Simulation summary

Compound	Space group	Case	measured	Functional	Remark	Result
Li2TaBiO6	R3	+1% (0001) biaxial strain	-	MS1	-	strain energy Es 1.163 meV per atom; ⟨σ∥⟩ (tension positive) 2.161 GPa
BaPdH6	R-3m	on the lattice of SrPdH6	-	PBEsol+SOC	-	lowest ω_opt(Γ) (< 0 if imaginary) 110.9 cm^-1
Cr6O	P-31m	-	-	HSE06	without LO-TO splitting	highest-frequency Γ mode without LO–TO splitting 597 cm^-1
MgMn2Se2Te	Imm2	at the lattice parameters of MgZn2Se2Te	-	LDA	-	near-Fermi-level density of states (DOS, window half-width ≈ 0.2 eV) 0.255 states/eV per atom; spin polarization ratio near the Fermi energy -55.95 %; maximum site-projected spin moment 4.233 μ_B
CaGeTe2	R-3m	1 GPa	-	r²SCAN	-	calculated Eg^dir 1.737 eV
aluminum vanadate	F-43m	-	-	LDA+U	doubtful	hole effective mass mh* harmonically averaged over directions 1.767 mₑ
C40 CrSi2	P6222	-	volume = 12.02 Å³/atom (diffraction)	PBEsol	-	V/N 12 Å3/atom
Ba2CuAgCd2S5	Cm	+2.25% biaxial strain in the (001) plane	-	HSE06	without LO-TO splitting	highest-frequency Γ mode without LO–TO splitting 300 cm^-1
Y2Se2Te	Immm	-	-	LDA	-	electron band mass 0.33 mₑ
ZrMn2O6	P-31m	at 10 GPa	-	SCAN+rVV10	not the ground state	maximum site-projected spin moment 2.677 μ_B
TaTiC	Cm	-	-	r2SCAN+SOC	-	V/N 13 Å3/atom
MgCuAl	Imma	-	-	r2SCAN+rVV10	-	V/N 15 Å3/atom
Ga2TaAsO8	Cmmm	-	-	HSE06	-	calculated Eg^dir 3.090 eV
Sc4Nb4SnGe3	I4mm	-	-	r2SCAN+rVV10	-	calculated bandgap 0.0 eV
silicon carbide	P3m1	-1.5% (11-20) biaxial strain	unstrained SiC (3-layer polytype, F-43m): highest zone-centre phonon = 795 cm⁻¹ (Raman)	BEEF-vdW	without LO-TO splitting	highest-frequency Γ mode without LO–TO splitting 945 cm^-1
KIF2	P6_3/mmc	-	-	PET-MAD-S 1.6 (machine-learned potential)	-	lowest ω_opt(Γ) (< 0 if imaginary) -37.94 cm^-1
ScTiN	P-6m2	-	-	PBEsol	-	V/N 14 Å3/atom
Na2BaS2	I4/mmm	-	-	BEEF-vdW	-	V/N 25 Å3/atom
TiTe2	P63mc	+4.5% biaxial strain in the (0001) plane	-	LDA	without LO-TO splitting	highest-frequency Γ mode without LO–TO splitting 257 cm^-1
SnGeSi	P3m1	-2% (0001) biaxial strain	-	revTPSS	-	near-Fermi-level density of states (DOS, window half-width ≈ 0.2 eV) 0.064 states/eV per atom
CsRbHfCl6	F-43m	-	-	r²SCAN	doubtful	hole effective mass mh* harmonically averaged over directions 1.873 mₑ
antimony trifluoride	Ama2	1.5 GPa	-	r2SCAN+D3(BJ)	-	lowest ω_opt(Γ) (< 0 if imaginary) 61.51 cm^-1
ordered Ge0.25Si0.75C	P-4m2	uniaxial strain ε = +1.5% along [001]	-	r²SCAN	-	static dielectric constant ε0 10
Cs2SrZn2Se3S	Cm	-	-	DD-r2SCANH	-	calculated bandgap 3.6 eV
CaC2N2Se2	C2/c	+3.6% uniaxial strain along [010]	-	HSE06	-	lowest ω_opt(Γ) (< 0 if imaginary) 43.03 cm^-1
NbAlN2	P3m1	-	-	HSE06	-	near-Fermi-level density of states (DOS, window half-width ≈ 0.2 eV) 0.359 states/eV per atom; mean magnitude of the group velocity on the Fermi surface 3.624 10⁵ m/s
TaCr2	Fd-3m	-1% uniaxial strain along [111]	-	MN12-SX	-	near-Fermi-level density of states (DOS, window half-width ≈ 0.2 eV) 0.483 states/eV per atom
Pt2CuAl4	P4/mmm	-	-	PET-MAD-S 1.6 (machine-learned potential)	-	ΔEf -0.8 eV atom⁻¹
LaPdSi	I4_1md	-	-	OFR2	-	near-Fermi-level density of states (DOS, window half-width ≈ 0.2 eV) 0.603 states/eV per atom
Mg3Hg3Se4Te2	P3m1	-	-	PBEsol	-	lowest ω_opt(Γ) (< 0 if imaginary) 14.62 cm^-1
GaAlIn2PAs3	Pmm2	-	-	r2SCANh	-	V/N 25 Å3/atom
vanadium phosphide	I4_1md	-	VP (P63/mmc): volume = 13.62 Å³/atom (diffraction)	PET-MAD-S 1.6 (machine-learned potential)	-	V/N 13 Å3/atom